ZnIn3N4 [P-43m], (221) surface
functional: r²SCAN
surface formation energy: 1.43 J m⁻²

monoclinic zinc tungstate [No. 13]
functional: Boltzmann equation in the hybrid HSE06
ratio of coherences' conductivity κ$_C$ to total lattice thermal conductivity at 300 K (Boltzmann equation, HSE06): 10.00 %
κ$_{ph}$ anisotropy ratio (max/min, 300 K, HSE06-BTE): 2.85
LTC in the most thermally resistive direction at 300 K from the phonon Boltzmann equation at the HSE06 level: 1.94 W m-1 K-1
mode-averaged relative phonon linewidth ⟨Γ/ω⟩ (HSE06 + BTE, 300 K): 2.90 %
κ$_l$,avg (HSE06, T = 300 K): 3.65 W m-1 K-1
experiment: thermal conductivity = 4.76 W/(m K) (along a, 300 K, steady-state longitudinal heat flow)

Ta3V5O20 [P1]
functional: r2SCAN+U
modulus of rigidity: 36 GPa
E: 90 GPa

AlVWO6 [P42nm]
functional: r2SCAN+U with the gap of HSE06, with independent particles
Im(ñ) of the film at 193 nm: 1.41
n$_{film}$(193 nm): 1.95

orthorhombic As1 Cd1 Cs2 Cu1 K2 Sn1 [No. 51]
functional: r²SCAN
modulus of rigidity: 6 GPa
E: 15 GPa

monoclinic sodium antimonite [No. 15]
functional: r²SCAN
V/N: 15.5 A^3/atom

Li2O2 [C2/m]
functional: r²SCAN
modulus of rigidity: 38 GPa
E: 97 GPa

rhombohedral chlorotrifluorosilane [No. 160]
functional: HSE06
calculated E$_g$: 8.05 eV